First-principles data

Calculations on Pt2 S1 Se5 V1 (space group P3m1) (antiferromagnetic order between adjacent (10-10) planes) with rVV10 yield a volume of 21 Å³/atom.
With DFT (LDA), we obtain for Ga1 Ni2 Ti1 (space group P4/mmm) a volume of 12 Å³/atom. Experimentally, Ga1 Ni2 Ti1 (Fm-3m) has a volume of 12.71 Å³/atom (diffraction).
Calculations on Hf1 Pt1 Se6 Sn1 (space group R3) (at 1 gigapascals) with r²SCAN+D3(BJ) yield a volume of 24 Å³/atom.
With SCAN+rVV10, we obtain for Na1 Sb1 Sr1 (space group P6_3/mmc) (+1% [1-100] uniaxial strain) a volume of 31 Å³/atom.
Calculations on Ba2 Ga1 In3 Ni4 (space group P-4m2) with DFT-PBEsol yield a volume of 21 Å³/atom.
Calculations on chalcopyrite magnesium germanium phosphide (at 6 gigapascals) with DFT-PBEsol yield a volume of 20 Å³/atom.
With DFT-PBEsol, we obtain for C4 Mo1 Si2 Ta1 (space group P3m1) a volume of 12 Å³/atom.
Calculations on TiMn2S6 (space group C2/m) (at 2 GPa) with r²SCAN+rVV10 yield a volume of 18 Å³/atom.
With DFT-PBEsol, we obtain for Ag3 Cl1 I2 (space group Imm2) a volume of 31 Å³/atom.
With MACE-MPA-0 (machine-learned potential), we obtain for Au3 C6 N6 Na1 Pd1 (space group P312) (at 16 gigapascals) a volume of 13 Å³/atom.
With DFT (LDA), we obtain for At1 Br2 Cl1 (space group Cmc2_1) (remark: doubtful: it relaxed to a cell whose proportions differ from the given one's by over 8%) a volume of 31 Å³/atom.
With GFN1-xTB (tight binding), we obtain for WSe2 (space group P-6m2) (at 0.5 GPa) a volume of 19 Å³/atom. Experimentally, WSe2 (P63/mmc) at ambient pressure has a volume of 20.15 Å³/atom (diffraction).
Calculations on C3H6N8 (space group P-1) (at 1 GPa) with r²SCAN+D3(BJ)-ATM yield a volume of 8 Å³/atom. As measured, C3H6N8 (P-1) at ambient pressure has a volume of 8.57 Å³/atom (150 K, diffraction).
With DFT-PBEsol, we obtain for Co2 Ge1 La2 (space group R-3m) a volume of 24 Å³/atom.
Calculations on Pt1 S6 Se2 Zr3 (space group P3m1) ((0001) in-plane biaxial strain of -1.5%) with MACE-MPA-0+D3(BJ) (machine-learned potential) yield a volume of 21 Å³/atom.
With SCAN, we obtain for C1 Hf2 Se1 (space group P6_3/mmc) ((0001) in-plane biaxial strain of +0.8%) a volume of 16 Å³/atom.
Calculations on Ag8 In5 Ni1 (space group Amm2) (at 20 gigapascals) with DFT-PBEsol yield a volume of 16 Å³/atom.
Calculations on Fe7 Pd3 (space group C2/m) (FM) with DFT-r2SCAN yield a volume of 13 Å³/atom.
Calculations on Co8 Nb3 Pt1 (space group P3m1) (at 9 gigapascals) with DFT-r2SCAN yield a volume of 12 Å³/atom.
Calculations on Ag8 In3 (space group C2/m) with MACE-MPA-0 (machine-learned potential) yield a volume of 19 Å³/atom.
Calculations on Au1 Sb2 Si4 (space group C2/m) ((001) in-plane biaxial strain of -2%) with DFT-r2SCAN yield a volume of 21 Å³/atom.
Calculations on B5 In1 N3 P3 (space group Cm) with DFT-PBEsol yield a volume of 11 Å³/atom.
Calculations on Pt4NiCu5 (space group C2/m) with EAM (force field) yield a volume of 12 Å³/atom.
Calculations on Cd1 Hg3 S1 Te3 (space group Amm2) ((001) in-plane biaxial strain of -1%) with MACE-MPA-0 (machine-learned potential) yield a volume of 34 Å³/atom.
Calculations on ZrPt5Ag2 (space group I4/mmm) with DFT-PBEsol yield a volume of 16 Å³/atom.
Calculations on Au3 Ni1 Pt3 Sn1 (space group Amm2) with DFT-r2SCAN yield a volume of 16 Å³/atom.
With r²SCAN+rVV10, we obtain for Sn2 W1 (space group Fddd) a volume of 21 Å³/atom.
Calculations on Hg2 S1 Sn2 Te3 (space group Pmmm) with DFT-r2SCAN yield a volume of 28 Å³/atom.
Calculations on SnPt2SeS2 (space group C2/m) with DFT-PBEsol yield a volume of 20 Å³/atom.
Calculations on Ca2 Hf1 O6 Ti1 (space group I4/m) (at 1.5 gigapascals) with DFT-PBEsol yield a volume of 12 Å³/atom.
Calculations on Cd4SSeTe2 (space group Pmm2) with Stillinger-Weber (force field) yield a volume of 30 Å³/atom.
Calculations on P3 S1 Sc4 (space group Cmmm) with SevenNet-l3i5 (machine-learned potential) yield a volume of 19 Å³/atom.